## Zn₂PtO₄ (space group Cmmm)
HSE06 results
volume: 11.4 Å³/atom

## Fr₂K₂OBr₂ (space group I4/mmm), lattice fixed to that of Fr₂K₂OI₂
r²SCAN results
lowest optical phonon at the zone centre (negative if imaginary): 26.99 cm⁻¹
mean electronic relative permittivity: 2.691
long-wavelength refractive index (mean over directions): 1.641

## MgCdZnSe₃ (space group Imm2)
r²SCAN results
mean electronic relative permittivity: 5.593
long-wavelength refractive index (mean over directions): 2.365

## SnSb₂Te₄ (space group R3̄m), -1.5% strain along [11̄00], no Poisson relaxation
r²SCAN+rVV10 results
calculated band gap: 0.33 eV

## BaInZn₂Ge (space group Imm2)
AM05 results
volume: 22.8 Å³/atom

## Co₃Cu (space group I4/mmm)
r²SCAN+rVV10 results
density of states within about 0.2 eV of the Fermi level: 0.845 states/eV per atom
mean Fermi velocity: 3.188 10⁵ m/s
spin polarisation near the Fermi level: -71.23 %
largest spin moment on one atom: 1.994 μB

## Lu₃MoO₆ (space group R3̄)
GGA-PBEsol results
largest spin moment on one atom: 1.621 μB

## HfSi2C3 (space group P3m1)
GGA-PBEsol results
volume: 12.0 Å³/atom

## zinc-blende aluminum arsenide (space group F4̄3m), ε_biax = -0.75% in the (110) plane
LDA results
volume: 22.3 Å³/atom
experimental value: unstrained AlAs (F-43m): volume = 22.67 Å³/atom (diffraction)

## Ag8CuNi (space group Cmmm), +3% biaxial strain in the (001) plane
PET-OMAD-S (machine-learned potential) results
volume: 15.7 Å³/atom

## Y₄GePTe₂ (space group P2/m)
r²SCAN results
density: 5.529 g/cm³
mean distance to the nearest neighbour: 2.925 Å
lattice constant a: 7.256 Å
lattice constant b: 4.192 Å
lattice constant c: 7.458 Å
β of the conventional cell: 109.0 °

## delafossite PdCoO₂
GGA-PBEsol results
remark: doubtful: two programs disagree under PBEsol
Drude plasma energy (along c): 0.337 eV
resistivity times mean free path, ρλ (along c): 1956 10⁻¹⁶ Ω m²
experimental value: plasma energy = 0.285 eV (along c, at room temperature, from a fit to reflectance spectra, on a single crystal)

## HfTaAlC (space group P-6m2)
LAK results
density of states within about 0.2 eV of the Fermi level: 0.315 states/eV per atom

## Sn₅C (space group P3m1)
GGA-PBEsol results
resistivity times mean free path, ρλ (along c): 62.04 10⁻¹⁶ Ω m²

## ScInAl₂N₄ (space group C2/m)
TPSS results
mean electron mass: 0.57 m_e

## ZnIn₃PSe₄ (space group P1)
PET-MAD-S 1.6 (machine-learned potential) results
energy of formation: -0.67 eV/atom

## ordered MgTe₀.₇₅Se₀.₂₅ (space group Amm2)
GGA-PBEsol results
energy of formation: -0.88 eV/atom

## Mg₂Mo₃O₈ (space group P6₃mc)
HSE06 results
remark: doubtful: the cells may differ in a second way, such as a distortion that only some of them made, so their differences needn't come from the stated change
volume: 11.3 Å³/atom
experimental value: volume = 10.93 Å³/atom (293 K, diffraction)

## Nb2RuN (space group P-6m2)
GGA-PBEsol results
density of states within about 0.2 eV of the Fermi level: 0.959 states/eV per atom
mean Fermi velocity: 2.873 10⁵ m/s
Drude plasma energy (mean over directions): 4.712 eV
Drude plasma energy (in the basal plane): 5.264 eV
Drude plasma energy (along c): 3.345 eV
resistivity times mean free path, ρλ (mean over directions): 7.525 10⁻¹⁶ Ω m²

## BeAg2I4 (space group I-42m)
PET-MAD-S 1.6 (machine-learned potential) results
remark: without LO-TO splitting
top optical phonon: 403 cm-1

## vanadium ditelluride (space group P3̄m1)
vdW-DF2 results
net moment: 0.41 μB/atom

## AgSbS (space group C2/m), 6 GPa
PET-MAD-S 1.6+D3(BJ) (machine-learned potential) results
lowest optical phonon at the zone centre (negative if imaginary): 50.41 cm⁻¹

## Hg₃Zn₃S₅Se (space group P3m1)
PET-OMAD-S (machine-learned potential) results
energy of formation: -0.46 eV/atom

## Hf₄RhIn (space group P4/mmm)
vdW-DF3-opt2 results
energy of formation: -0.40 eV/atom

## SrPdF6 (space group Fm-3m)
HSE06 results
volume: 19.9 Å³/atom

## Ag₂CdSnS₄ (space group Pm), uniaxial strain ∥ [100]: +4.5%
AM05 results
calculated band gap: 0.00 eV

## Mo2Ge3 (space group I4/mmm)
HSE06 results
energy of formation: 0.02 eV/atom

## BaTeF₆ (space group C2/m), lattice fixed to that of SrTeF₆
SevenNet-l3i5 (machine-learned potential) results
lowest optical phonon at the zone centre (negative if imaginary): -38.87 cm⁻¹

## Al₅N₂P₂As (space group R3m)
MACE-MPA-0 (machine-learned potential) results
lowest optical phonon at the zone centre (negative if imaginary): 53.96 cm⁻¹

## La₂AuAg₃ (space group Pmm2), 1 GPa
GGA-PBEsol results
volume: 23.0 Å³/atom

## Ti₆In₂O (space group P3̄m1)
LDA results
remark: without LO-TO splitting
top optical phonon: 505 cm-1

## In₅Al₂P₄As₃ (space group R3m), ε_biax = +1.6% in the (0001) plane
r²SCAN results
energy relative to the unstrained cell: 5.723 meV/atom
mean in-plane stress, positive in tension: 2.215 GPa